Simulation summary

LiBaAs in No. 187, biaxial ε∥ = -1.2%, (0001) plane by PBE (remark: without LO-TO splitting) => highest Γ-point phonon frequency 356 cm⁻¹
NbTa in No. 166 by WC => formation energy 0.3 eV atom⁻¹
LaFeZn2 in No. 123 by PBE (remark: not the ground state) => average band velocity magnitude at EF 2.519 10⁵ m/s, spin polarization near EF -49.56 %, largest single-site spin moment (m_max) 2.384 μ_B
wurtzite gallium monoarsenide, under 0.5 GPa by PBE0 => computed minimum direct band gap 1.499 eV [experimental value: GaAs (sphalerite, F-43m) at ambient pressure: band gap = 1.42 eV (298 K)]
PtNi2Al3 in No. 42 by EAM (force field) => mean atomic volume 14 A^3/atom
Cu2InGaTe4 in No. 82 by PBE => computed minimum direct band gap 0.275 eV [experimental value: Cu2InGaTe4 (alloy, I-42d): band gap = 1.27 eV (film, optical absorption)]
MoVTi2Se8 in P2/m by rev-vdW-DF2 => ⟨dNN⟩ (Ti site, 6-fold coordination) 2.542 angstrom
SrCdF4 in R-3m by PBE => min. optical phonon freq. at Γ (imag. as negative) 80.14 cm⁻¹
Ca2YTaF12 in C222 by LDA (remark: doubtful) => harmonic mean of the directional hole effective masses 4.445 m₀
Ga2PBi in No. 160, under uniaxial strain of -3% in the [0001] direction by LDA => computed band gap Eg 0.0 eV
SiGe in No. 53, biaxial ε∥ = -1%, (001) plane by GFN1-xTB (tight binding) => mean atomic volume 23 A^3/atom
Hf5P5O2 in C2/m by r2SCAN (remark: doubtful: it includes the strain energy of another functional's geometry) => formation energy -1.7 eV atom⁻¹